First-principles data

Within DFT-PBEsol, Cs2RbKClF3 (Pm, #6) is found to have an εs of 8.0.
Within DFT (r2SCAN), SrHfP2O8 (P-3m1, #164) is found to have a mean atomic volume of 13.9 Å^3/atom.
Within WC, Lu2C3N6 (C2/m, #12) is found to have a mean atomic volume of 11.9 Å^3/atom. In the lab, Lu2C3N6 (R32) shows a volume of 15.16 Å³/atom (293 K, diffraction).
Pt2Cu5Ni (I4/mmm, #139) was studied in DFT (r2SCAN), where its near-Fermi-level density of states (DOS, window half-width ≈ 0.4 eV) equals 0.792 states/eV per atom, its highest phonon frequency at q = 0 for the cell used in the calculation equals 255.9 cm-1 and its mixing enthalpy with respect to Pm-3m PtNi3 and Pm-3m PtCu3 equals 33.89 meV/atom.